Simulation summary

[GGA-PBEsol] SnSe, sheet: a-axis lattice constant = 4.238 Å, cell parameter along the b axis = 4.243 Å, mean distance to the closest neighbouring atom = 2.686 Å, height difference Δz between the highest and lowest atoms = 2.705 Å, min. Se–1NN distance = 2.686 Å, longest Se–neighbour distance in the first coordination sphere = 3.046 Å
[r²SCAN] Sc2Hf5ZrN8 (space group I4/mmm), -1% biaxial strain in the (110) plane: a-axis lattice constant = 6.369 Å, cell parameter along the c axis = 8.941 Å, density = 10.86 g/cc, mean distance to the closest neighbouring atom = 2.226 Å, min. Sc–1NN distance = 2.235 Å, longest Sc–neighbour distance in the first coordination sphere = 2.268 Å
[r²SCAN+D3(BJ)] TiSe₂ (space group R-3m, No. 166): a-axis lattice constant = 3.535 Å, cell parameter along the c axis = 19.88 Å, density = 4.767 g/cc, mean distance to the closest neighbouring atom = 2.546 Å, min. Se–1NN distance = 2.546 Å, longest Se–neighbour distance in the first coordination sphere = 2.546 Å [experiment: TiSe2 (hexagonal, P-3m1): density = 5.26 g/cm³]
[r²SCAN] Sr₂Os₄GeP₃ (space group Amm2, No. 38), at 12 GPa: a-axis lattice constant = 5.773 Å, cell parameter along the b axis = 5.773 Å, cell parameter along the c axis = 9.931 Å, density = 11.05 g/cc, mean distance to the closest neighbouring atom = 2.484 Å, min. Os–1NN distance = 2.305 Å
[GGA-PBEsol] Ga₂AlPAs₂ (space group Imm2, No. 44), -1% biaxial strain in the (010) plane: a-axis lattice constant = 3.921 Å, cell parameter along the b axis = 3.985 Å, cell parameter along the c axis = 16.57 Å, density = 4.453 g/cc, mean distance to the closest neighbouring atom = 2.399 Å, min. P–1NN distance = 2.369 Å
[GGA-PBEsol] MnFe₃Ni₁₂ (space group P4/mmm, No. 123): a-axis lattice constant = 3.495 Å, cell parameter along the c axis = 13.97 Å, density = 9.015 g/cc, mean distance to the closest neighbouring atom = 2.459 Å, min. Ni–1NN distance = 2.449 Å, longest Ni–neighbour distance in the first coordination sphere = 2.496 Å
[r²SCAN+D3(BJ)] ZrSeS (space group P-3m1, No. 164): a-axis lattice constant = 3.726 Å, cell parameter along the c axis = 24.02 Å, density = 4.651 g/cc, mean distance to the closest neighbouring atom = 2.615 Å
[r²SCAN] MoCr₂C (space group Cmcm, No. 63), -0.75% uniaxial strain along [100]: a-axis lattice constant = 2.908 Å, cell parameter along the b axis = 8.548 Å, cell parameter along the c axis = 6.728 Å, density = 8.418 g/cc, mean distance to the closest neighbouring atom = 2.125 Å, min. Mo–1NN distance = 2.281 Å
[GGA-PBEsol] K₂InBiI₆ (space group R3, No. 146): a-axis lattice constant = 8.478 Å, cell parameter along the c axis = 21.77 Å, density = 4.277 g/cc, mean distance to the closest neighbouring atom = 3.186 Å
[r²SCAN] CuZrP₂ (space group P4/nmm, No. 129), at 1.5 GPa: a-axis lattice constant = 3.585 Å, cell parameter along the c axis = 9.285 Å, density = 6.031 g/cc, mean distance to the closest neighbouring atom = 2.509 Å, min. Cu–1NN distance = 2.399 Å, longest Cu–neighbour distance in the first coordination sphere = 2.535 Å
[PBE+U] Cd₃FeGe₂O₈ (space group Pmc2₁, No. 26): a-axis lattice constant = 6.578 Å, cell parameter along the b axis = 5.251 Å, cell parameter along the c axis = 11.13 Å
[r²SCAN] HfTiMoPd (space group P4mm, No. 99): a-axis lattice constant = 3.249 Å, cell parameter along the c axis = 6.386 Å, density = 10.56 g/cc, mean distance to the closest neighbouring atom = 2.766 Å, min. Hf–1NN distance = 2.826 Å, longest Hf–neighbour distance in the first coordination sphere = 3.315 Å
[r²SCAN] Al₃Te₂Se₂ (space group C2/m, No. 12), +1.5% biaxial strain in the (100) plane: a-axis lattice constant = 12.66 Å, cell parameter along the b axis = 3.912 Å, cell parameter along the c axis = 6.924 Å, density = 4.843 g/cc, mean distance to the closest neighbouring atom = 2.613 Å, min. Al–1NN distance = 2.537 Å
[r²SCAN] Na₄Y₂ScInS₈ (space group C2/m, No. 12), +3% biaxial strain in the (100) plane: a-axis lattice constant = 13.39 Å, cell parameter along the b axis = 8.011 Å, cell parameter along the c axis = 8.216 Å, density = 3.158 g/cc, mean distance to the closest neighbouring atom = 2.700 Å, min. Y–1NN distance = 2.715 Å
[HSE] chalcopyrite CuBSe₂: a-axis lattice constant = 5.322 Å, cell parameter along the c axis = 9.579 Å, density = 5.687 g/cc, mean distance to the closest neighbouring atom = 2.160 Å, min. B–1NN distance = 2.078 Å, longest B–neighbour distance in the first coordination sphere = 2.078 Å
[HSE] InS (space group Pnnm, No. 58): a-axis lattice constant = 4.885 Å, cell parameter along the b axis = 10.55 Å, cell parameter along the c axis = 3.952 Å, density = 4.791 g/cc, mean distance to the closest neighbouring atom = 2.516 Å, min. In–1NN distance = 2.516 Å [experiment: a = 4.451, b = 10.65, c = 3.946 Å (orthorhombic, single crystal, 275 K, single-crystal X-ray diffraction, on the paper's own axes), density = 5.18 g/cm³]